Simulation summary

## AsAlO3 (R3m, #160), external pressure of 6 GPa
GW (G0W0 from PBE) results
theoretical Eg^dir: 6.207 eV

## Li2TaPO6 (P4/m)
hybrid DFT (HSE06) results
theoretical Eg^dir: 4.302 eV

## Na2SiO3 (Cmc21, #36)
HSE03 results
theoretical Eg^dir: 5.540 eV

## W2MoS6 (P3m1)
GFN1-xTB (tight binding) results
remark: doubtful: it relaxed to a cell whose proportions differ from the given one's by over 8%
theoretical Eg^dir: 1.196 eV

## Ga2AlAs3 (Imm2, #44), (001) biaxial strain, ε = +1.5%
GLLB-SC results
theoretical Eg^dir: 1.349 eV

## HfTi3O8 (Pm)
PW91 results
theoretical Eg^dir: 3.059 eV

## InAlN2 (P3m1), on the lattice of GaAlN2
DFT (LDA) results
theoretical Eg^dir: 0.891 eV
lab value: Al0.5In0.5N (alloy, wurtzite, P63mc): optical gap 2.56 eV (film, sputtered on sapphire, degenerate n-type 10^20-10^21 cm-3, Burstein-Moss shifted)

## beta-GaSe (P63/mmc)
HSE06@PBE results
theoretical Eg^dir: 1.585 eV
lab value: smallest direct gap 1.97 eV (powder, diffuse reflectance)

## geikielite (MgTiO3) (R-3), at 6 GPa
PBE0 results
theoretical Eg^dir: 6.114 eV
lab value: MgTiO3 (geikielite, R-3) at ambient pressure: band gap 3.7 eV

## YN (P63/mmc, #194), initial structure: wurtzite
B3LYP results
theoretical Eg^dir: 2.475 eV
lab value: YN (Fm-3m): smallest direct gap 1.45 eV (powder, optical absorption edge)

## ordered Sc0.5Ga0.25Al0.25N (Cm, #8), (001) biaxial strain, ε = -4.5%
hybrid DFT (HSE06) results
theoretical Eg^dir: 2.882 eV

## LaZnPO (P4/nmm, #129), (100) biaxial strain, ε = +1%
GW (G0W0 from PBE) results
theoretical Eg^dir: 1.421 eV
lab value: unstrained LaZnPO (P4/nmm): band gap 1.5 eV (approximate)

## YInGeSiO7 (P1, #1), (001) biaxial strain, ε = +1%
HSE06@PBE results
theoretical Eg^dir: 4.754 eV

## KH2PO3Te (Cm, #8)
DFT (r2SCAN) results
theoretical Eg^dir: 3.604 eV

## NaCl-type CsI, (001) biaxial strain, ε = -1.5%
DFT (PBEsol) results
theoretical Eg^dir: 3.951 eV
lab value: unstrained CsI (Pm-3m): band gap 6.2 eV

## ZnO (P42/mnm, #136)
PBE+D4 results
theoretical Eg^dir: 0.770 eV
lab value: ZnO (wurtzite, P63mc): band gap 3.37 eV

## Zr3Ge3N8 (R3, #146)
HSE06@PBE results
theoretical Eg^dir: 3.480 eV

## GaAl2As3 (Cc, #9)
DFT (r2SCAN) results
theoretical Eg^dir: 2.057 eV

## rutile HfO2
revPBE results
theoretical Eg^dir: 3.843 eV
lab value: HfO2 (phase not stated): smallest direct gap 5.9 eV

## BeCd2HgTe4 (Pm, #6)
revPBE results
remark: doubtful: the cell isn't fully relaxed
theoretical Eg^dir: 0.683 eV

## MoSTe (R3m, #160), (0001) biaxial strain, ε = +3%
PBE+rVV10L results
theoretical Eg^dir: 1.146 eV

## GaS, free-standing 2D crystal
HSE06@PBE results
theoretical Eg^dir: 3.465 eV

## InP, -0.75% [110] uniaxial strain
HSE06@PBE results
theoretical Eg^dir: 1.232 eV
lab value: unstrained InP (zincblende, F-43m): band gap 1.34 eV (298 K, direct)

## Ga2O3 (C2/c), on the lattice of Ru2O3
HSE06+D3(BJ) results
theoretical Eg^dir: 3.364 eV
lab value: unstrained Ga2O3 (β, C2/m): smallest direct gap 4.9 eV (ARPES)

## HfSn3O8 (Pmmm, #47), (010) biaxial strain, ε = +1.5%
GLLB-SC results
theoretical Eg^dir: 3.552 eV

## antifluorite Li2Te (Fm-3m), at 1.5 GPa
DFT (PBEsol) results
theoretical Eg^dir: 3.352 eV

## CaPbTi2O6 (P4/mmm, #123)
DFT (r2SCAN) results
theoretical Eg^dir: 2.487 eV

## PtS2, free-standing 2D crystal
HSEsol results
theoretical Eg^dir: 2.807 eV

## h-ScN (P63/mmc, #194)
DFT (PBEsol) results
theoretical Eg^dir: 1.043 eV
lab value: ScN (rock-salt, Fm-3m): smallest direct gap 2.1 eV

## antiperovskite Na3OCl, (001)-plane biaxial strain: +2%, cell clamped out of plane
hybrid DFT (HSE06) results
theoretical Eg^dir: 3.615 eV

## YNbO4 (P-4m2)
hybrid DFT (HSE06) results
theoretical Eg^dir: 3.510 eV
lab value: YNbO4 (monoclinic fergusonite, C2/c): band gap 4.56 eV (powder, 300 K, diffuse reflectance)

## InGaO3 (C2/m, #12)
DFT (PBE) results
theoretical Eg^dir: 1.498 eV
lab value: band gap 3.3 eV (β-Ga2O3 type, approximate)